First-principles data

According to DFT (PBEsol), FePtNi6 (P4/mmm, #123) (remark: without LO-TO splitting) has a highest zone-center phonon frequency of 292 cm⁻¹. According to r2SCAN meta-GGA, a freestanding sheet of HfSSe (on the lattice of PtSSe) has a calculated band gap of 0.88 eV. At the DFT (PBEsol) level, Rb2O6BrCl (Cm, #8) shows a hole mass (harmonic mean over directions) of 2.323 m_e. According to r2SCAN+rVV10, Ta2O5 (Cmmm, #65) (+1% biaxial strain in the (100) plane, other dimensions held) has a hole mass (harmonic mean over directions) of 2.158 m_e, an energy relative to the unstrained cell of 4.808 meV/atom and a mean in-plane stress, positive in tension of 5.891 GPa. At the DFT (PBEsol) level, ordered Ta0.5Nb0.5Mo3 (P4/mmm, #123) shows a formation energy of 0.24 eV per atom. According to DFT (PBEsol), Mo6O (P-31m) has a formation energy of -0.09 eV per atom. At the DFT (PBEsol) level, Au2In3Sb (R3m, #160) (-0.75% biaxial strain in the (0001) plane) shows a strain normal to the (0001) plane of 1.123 %. At the PET-OMat-S (machine-learned potential) level, VMoAs2 (P3m1, #156) shows a lowest optical phonon at the zone centre (negative if imaginary) of 101.0 cm⁻¹. According to PBE+D3(BJ), Mg3HgO4 (Cmmm) (remark: doubtful) has a hole mass (harmonic mean over directions) of 0.965 m_e. At the DFT (PBE) level, TaWMoAsP2 (Cm) shows a density of states within about 0.4 eV of the Fermi level of 0.411 states/eV per atom. According to DFT (PBE), YCo4Ni (P-6m2, #187) (+6.75% shear strain between [11-20] and [0001]) has a net magnetic moment of 0.98 μB per atom. At the SevenNet-l3i5 (machine-learned potential) level, ordered W0.5Mo0.5O3 (Cmm2, #35) (+0.5% uniaxial strain along [010]) shows an energy relative to the unstrained cell of 0.138 meV/atom and a uniaxial stress, positive in tension of 0.587 GPa. According to DFT (PBEsol), Sc3Al2N5 (R-3m) (-1% uniaxial strain along [0001]) has a lattice constant a of 3.059 Å, a lattice constant c of 36.96 Å, a density of 4.306 g/cm³, a mean distance to the nearest neighbour of 2.141 Å, a shortest distance from Al to its first shell of neighbours of 2.085 Å and a longest distance from Al to its first shell of neighbours of 2.106 Å. At the DFT (PBE) level, GaAs (P6_3/mmc, #194) (at 12 GPa) shows a density of states at the Fermi level of 0.372 states/eV per atom. According to optB88-vdW, ZrBr (R-3m) (on the lattice of ZrCl) has a calculated band gap of 0.00 eV. At the DFT (PBE) level, SnGe2Te3 (I4/mmm, #139) shows a volume of 29.0 Å³ per atom. At the DFT-LDA level, HfO2 (P4_2/mnm, #136) (on the lattice of IrO2) shows a calculated smallest direct gap of 4.286 eV. In experiments on unstrained HfO2 (phase not stated), the smallest direct gap is 5.9 eV. At the PBE+D3(BJ) level, AlTaSe4 (P-6m2, #187) (on the lattice of AlTaS4) shows a mean distance to the nearest neighbour of 2.506 Å and a mean distance from the Se site to its 3 nearest neighbours of 2.506 Å. According to r2SCAN+rVV10, Cu2S (Cmcm, #63) has a volume of 15.8 Å³ per atom. Measurements on Cu2S (P43212) find a volume of 15.02 Å³/atom (diffraction). At the PBE0 level, HfSiO4 (Cmmm, #65) (on the lattice of TiSiO4) shows a calculated smallest direct gap of 4.176 eV. At the PBE+D3(BJ) level, PbSnAs2 (R3m, #160) shows a volume of 33.8 Å³ per atom. According to DFT (PBE), Sr2FeH6 (Fm-3m, #225) has a lowest optical phonon at the zone centre (negative if imaginary) of 136.2 cm⁻¹. According to DFT (PBEsol), Na2PdH4 (I4/mmm, #139) has a formation energy of -0.28 eV per atom. At the DFT (PBE) level, a freestanding sheet of NbWReS6 (+1% uniaxial strain in its plane, at right angles to a shortest lattice vector, other dimensions held) shows an energy relative to the unstrained cell of 1.154 meV/atom and a uniaxial stress, positive in tension of 1.267 N/m. According to PW91, CoNiSi4 (R-3m, #166) has a density of states within about 0.4 eV of the Fermi level of 0.218 states/eV per atom. According to PET-OMat-S+D3(BJ) (machine-learned potential), LiInTe2 (R3m, #160) has a bulk modulus of 25 GPa. At the HSE06 hybrid DFT level, rutile-type SiO2 shows a calculated smallest direct gap of 7.795 eV. In the lab, it shows an optical gap of 8.75 eV (single crystal, 290 K, optical absorption threshold). At the HSE06 hybrid DFT level, GaP (P6_3mc, #186) (on the lattice of InP) shows a calculated band gap of 0.37 eV. Measurements on GaP (F-43m) find a band gap of 2.3 eV (p-type). At the DFT (PBE) level, WNbS2Te2 (P3m1, #156) shows a calculated band gap of 0.00 eV. At the r2SCAN meta-GGA level, L12 Pt3Sn shows a volume of 16.3 Å³ per atom. Experiment gives it a volume of 16.00 Å³/atom (diffraction). According to DFT (PBE), ScTaB4 (Pmmm) (-0.5% biaxial strain in the (001) plane) has a volume of 9.4 Å³ per atom. At the revTPSS level, CdSnZnO3 (Pmm2, #25) shows a calculated band gap of 0.40 eV.